Calculated properties

We ran LAK on orthorhombic Nb<sub>2</sub>AsP [Imm2, #44] (-2.25% biaxial strain parallel to (001)) and found that its density of states within about 0.2 eV of the Fermi energy is 0.146 states/eV per atom. When ThSn [Pm-3m] is calculated with r²SCAN+D3(BJ)-ATM, the E<sub>f</sub> is -0.44 eV per atom. We ran PBEsol on orthorhombic Hf<sub>3</sub>TiO<sub>8</sub> [Immm, #71] (+2.25% biaxial strain parallel to (001)) and found that its average volume per atom is 12.3 Å3/atom. We ran PET-OMAD-S (machine-learned potential) on rhombohedral Ta<sub>4</sub>VC<sub>5</sub> [R-3m, #166] and found that its minimum optical phonon frequency ω<sub>min</sub> at the Γ point (imaginary modes negative) is 81.72 1/cm. We ran PBEsol on rhombohedral Co<sub>2</sub>PF [R-3m, #166] and found that its average volume per atom is 10.1 Å3/atom. We ran PBEsol+U on trigonal Mg<sub>3</sub>Zn<sub>2</sub>CdS<sub>3</sub>Se<sub>3</sub> [P31m, #157] (-2.4% strain applied along the [0001] axis) and found that its electron band mass is 0.16 m_0. We ran RPBE on face-centered cubic Cu and found that its single-crystal elastic constant C44 is 72.37 GPa, its VRH Poisson's ratio is 0.332, its v<sub>L</sub> (polycrystal) is 4.681 km/s, its transverse sound velocity v<sub>t</sub> of the polycrystalline aggregate is 2.348 km/s and its Θ<sub>D</sub> (elastic) is 338.6 K. In experiments on it, the C44 is 75.4 GPa (at room temperature, by averaging published measurements, on single crystals), the Poisson's ratio is 0.35 (fcc, 293 K), the longitudinal speed of sound is 4560 m/s, the transverse speed of sound is 2.325 km/s (fcc) and the Debye temperature is 345 K (calorimetric). When a sheet of WMoSe4 (+0.75% uniaxial strain in its plane, at right angles to a shortest lattice vector) is calculated with HSE06@PBE, the computed direct band gap is 2.076 eV. We ran rigid-ion Morse (force field) on wurtzite MgO [P63mc] (+3% biaxial strain in the (11-20) plane) and found that its ΔE vs. the undeformed cell is 8.504 meV per atom and its average in-plane stress (σ<sub>xx</sub> + σ<sub>yy</sub>)/2 (tensile > 0) is 4.082 GPa. We ran PBE on hexagonal BN (-0.8% strain applied along the [11-20] axis) (remark: doubtful: the cell may not be fully relaxed) and found that its electron band mass is 0.53 m_0. We ran PET-MAD-S 1.6 (machine-learned potential) on K2Sn2Se5 [C2/c] (at 1.5 GPa) and found that its average volume per atom is 28.7 Å3/atom. We ran PBEsol on monoclinic Pt<sub>2</sub>PdNiSi<sub>4</sub> [Pm, #6] (-1% biaxial strain parallel to (100)) and found that its average volume per atom is 13.9 Å3/atom.